First-principles data

Compound; Space group; Case; observed; Method; Mean atomic volume [Å^3/atom]
AlCdGaSe3Te; P1, No. 1; +3% equibiaxial strain in (100); -; r2SCAN+SOC; 28.9
KLiNaSb; R3m, No. 160; -; -; DFT-PBEsol; 32.1
NiRhSb; P4/nmm, No. 129; -; -; r2SCAN+rVV10; 15.1
AlRhRuTi; P4mm, No. 99; -; -; PET-OMAD-S (machine-learned potential); 13.7
zinc metatitanate; Cmc21, No. 36; -; -; SOGGA; 10.4
ordered CdS0.2Se0.6Te0.2; R3m, No. 160; +2.4% uniaxial strain parallel to [11-20]; -; DFT (LDA); 27.4
Ba2OS3Ti; Immm, No. 71; -; -; DFT-PBEsol; 21.8
Br5ClCs2Ir; I4mm, No. 107; -; -; DFT-HSE06; 35.9
BaAgSiGe2; I4mm; -; -; PET-OMat-S (machine-learned potential); 22.9
ordered La3As1.5P0.5; Cm, No. 8; +1% uniaxial strain parallel to [100]; -; DFT-HSE06; 33.5
AlO4W; Cmmm, No. 65; +1% equibiaxial strain in (001); unstrained AlO4W (C2/m): volume = 9.78 Å³/atom (diffraction); DFT-PBEsol; 10.0
CaO4Sn3; P-62c, No. 190; -; -; MACE-MPA-0 (machine-learned potential); 18.2
ordered Ba1.5Sr0.5Pd2Ag; C2, No. 5; -; -; PET-OMAD-S (machine-learned potential); 25.1
ordered CuAlSe0.5S0.5Te; C2, No. 5; +3% uniaxial strain parallel to [010]; -; DFT-r2SCAN; 23.7
Pt2YZn; I4/mmm, No. 139; -; -; r2SCAN+SOC; 17.4
TaW3; Pm-3n, No. 223; -; -; EAM (force field); 16.7
YAlN2; P3m1; -; -; PET-OMat-S (machine-learned potential); 14.5
IrBiS; P213; -; -; vdW-DF3-opt2; 19.7
Ag3Ni2Pd5; Pm, No. 6; -; -; DFT-PBEsol; 14.4
BiMgRb; P4/nmm, No. 129; -; -; TPSS; 37.0
B2 rhodium aluminide; Pm-3m, No. 221; +2% equibiaxial strain in (111); -; PET-OMat-S (machine-learned potential); 13.9
scandium aluminate; P21/m, No. 11; -; ScAlO3 (Pnma): volume = 9.30 Å³/atom (293 K, diffraction); MACE-MPA-0 (machine-learned potential); 12.2
AlC2SnY6; Fm-3m, No. 225; -; -; WC; 22.6
BGe2P; I-42d, No. 122; -; -; DFT-PBEsol; 16.6
CuAu-type copper indium diselenide; -; -1.5% equibiaxial strain in (001); unstrained CuInSe2 (I-42d): volume = 24.29 Å³/atom (diffraction); DFT-r2SCAN; 24.3
Be2Zn3Se5; R3m; -; -; DFT (LDA); 19.7
AlCZr2; R3m, No. 160; -; -; OFR2; 17.1
magnesium metavanadate; C2/m, No. 12; -2.4% equibiaxial strain in (010); unstrained MgV2O6 (C2/m): volume = 11.28 Å³/atom (diffraction); DFT-HSE06; 12.8
Al2InP2Sb; I-4m2, No. 119; -; -; DFT (LDA); 24.1
O4Se3Y4; Amm2, No. 38; -; -; OFR2; 17.6
CoMoSi; P-62m, No. 189; -; -; MACE-MPA-0 (machine-learned potential); 12.4
AlKSeTe; I212121, No. 24; -; -; MACE-MPA-0 (machine-learned potential); 33.2